DFT-HSE06 predicts that intermetallic Ba₂Au (Cmce, No. 64) has a calculated electronic band gap of 0.00 eV.

DFT-HSE06 gives intermetallic MgCu₄Zn (F4̄3m, No. 216) an atomic volume of 14.0 Å³/atom.

HISS gives Heusler GaRu₂V (remark: without LO-TO splitting) an ω_max(Γ) of 276 cm^-1.

DFT-HSE06 predicts that BiZn₃Ca₃Sb₂H₃ (R3, No. 146) (remark: doubtful: it includes the strain energy of another functional's geometry) has an alloy formation enthalpy from the P3m1 parent compounds CaZnSbH and CaZnBiH of 0.688 meV atom⁻¹.

DFT-PBEsol gives strontium indium tantalum oxide (Sr₂InTaO₆) (C2/m, No. 12) a bulk modulus B0 of 158 GPa.

DFT-r2SCAN predicts that intermetallic Zr₅Cd (P4/mmm, No. 123) has a N(E) within ~0.2 eV of EF of 1.110 states/eV per atom, a ħω_p (directional average) of 3.923 eV, an ωp (basal plane) of 4.198 eV, a product of resistivity and electron mean free path, averaged over directions of 12.73 10⁻¹⁶ Ω m², an in-plane ρλ product of 10.64 10⁻¹⁶ Ω m² and a product of resistivity and electron mean free path along the c direction of 21.00 10⁻¹⁶ Ω m².

DFT-r2SCAN predicts that Ta₃TiC₂P₂ (P3m1, No. 156) (in the TiV₃C₂P₂ lattice) has a N(E) within ~0.2 eV of EF of 0.225 states/eV per atom.

DFT-PBEsol gives scandium aluminum nitride (Sc₃AlN₄) (I4/mmm, No. 139) (5 GPa) a frequency of the lowest Γ-point optical mode (negative values denote imaginary frequencies) of 139.0 cm^-1.

DFT-PBEsol gives intermetallic YAgSn (F4̄3m, No. 216) a ħω_p (directional average) of 1.527 eV, a product of resistivity and electron mean free path, averaged over directions of 83.25 10⁻¹⁶ Ω m², a Poisson's ratio from the Hill-averaged bulk and shear moduli of 0.290, a longitudinal wave speed cL in a polycrystal of 4.281 km s⁻¹, a polycrystalline transverse sound velocity of 2.327 km s⁻¹ and a Debye temperature (elastic) of 266.4 K.

PET-OMat-S (machine-learned potential) predicts that Mg₃BN₃ (P4/mmm, No. 123) (-1.2% uniaxial strain parallel to [001]) has an average lattice thermal conductivity at room temperature of 12.92 W/m-K, a lattice thermal conductivity perpendicular to the c axis at room temperature of 15.74 W/m-K, a c-axis lattice thermal conductivity at room temperature of 7.265 W/m-K and an average lattice thermal conductivity of the isotopically pure crystal at room temperature of 13.28 W/m-K.

DFT (LDA) predicts that indium gallium aluminum phosphide (In₂Ga₂AlP₅) (Imm2, No. 44) (remark: doubtful: it includes the strain energy of another functional's geometry) has an alloy formation enthalpy from the Imm2 parent compounds Ga₄AlP₅ and In₄AlP₅ of 6.116 meV atom⁻¹.

DFT-r2SCAN predicts that Ru₂Ni₂Sr₂Si₃Ge (C2, No. 5) (+1.5% isotropic strain within the (001) plane) has a unit cell dimension a of 5.793 Å, a cell parameter along the b axis of 11.05 Å, a lattice parameter c of 5.673 Å, a volumetric mass density of 5.961 g/cm³, an average nearest-neighbor distance of 2.518 Å and a minimum first-shell coordination distance d_min of Ru of 2.330 Å.

optPBE-vdW predicts that 4H-ZnS (7.5 GPa) has an atomic volume of 18.7 Å³/atom. In the lab, ZnS (4-layer polytype, P63mc) at ambient pressure shows a volume of 19.81 Å³/atom (diffraction).

SevenNet-0 (machine-learned potential) gives indium aluminum phosphide (InAlP₂) (P4̄m2, No. 115) (1.5 GPa) (remark: without LO-TO splitting) an ω_max(Γ) of 397 cm^-1.

rev-vdW-DF2 gives barium arsenide (Ba₂As) (Fm3̄m, No. 225) a N(E) within ~0.2 eV of EF of 0.772 states/eV per atom and an average band velocity magnitude at EF of 3.555 10⁵ m/s.

SevenNet-l3i5 (machine-learned potential) predicts that intermetallic BaSrAgZn (R3m, No. 160) has a stiffness matrix element C44 of 2.02 GPa, a Poisson's ratio from the Hill-averaged bulk and shear moduli of 0.337, a longitudinal wave speed cL in a polycrystal of 2.380 km s⁻¹, a polycrystalline transverse sound velocity of 1.181 km s⁻¹ and a Debye temperature (elastic) of 116.9 K.

DFT-HSE06 predicts that intermetallic Li₂AuCu₃ (P4/mmm, No. 123) has an E_form of -0.05 eV/atom.

PET-OMAD-S (machine-learned potential) predicts that RhSn (P213) has an E_form of -0.51 eV/atom.

PET-OMAD-S (machine-learned potential) predicts that orthorhombic perovskite YLaO₃ (biaxially strained by +2.4% in the (001) plane, cell otherwise fixed) has an E(ε) − E(0) of 14.54 meV atom⁻¹ and an average in-plane normal stress (+ tensile, − compressive) of 6.093 GPa.

DFT-PBEsol predicts that rubidium sodium tantalum selenide (RbNa₂TaSe₄) (I4̄2m, No. 121) (4 GPa) has a frequency of the lowest Γ-point optical mode (negative values denote imaginary frequencies) of 24.41 cm^-1, a mean clamped-ion dielectric constant of 5.165, a directionally averaged long-wavelength refractive index of 2.273 and a birefringence Δn (ne − no) of -0.020.

DFT (LDA) predicts that cotunnite-type CaH₂ has an atomic volume of 10.9 Å³/atom. Measurements on CaH2 (Pnma) find a volume of 11.98 Å³/atom (diffraction).

HSEsol predicts that intermetallic NbAgNi₄ (F4̄3m, No. 216) has a calculated electronic band gap of 0.00 eV.

r2SCAN+rVV10 gives nickel silver nitride (Ni₃AgN) (Pm3̄m, No. 221) (-1.5% isotropic strain within the (001) plane) a net spin moment of 0.23 μB/atom.

PET-OMat-S (machine-learned potential) gives Cs₂P₂SO₅ (Imm2, No. 44) (+2% isotropic strain within the (001) plane) an E(ε) − E(0) of 1.767 meV atom⁻¹ and an average in-plane normal stress (+ tensile, − compressive) of 0.519 GPa.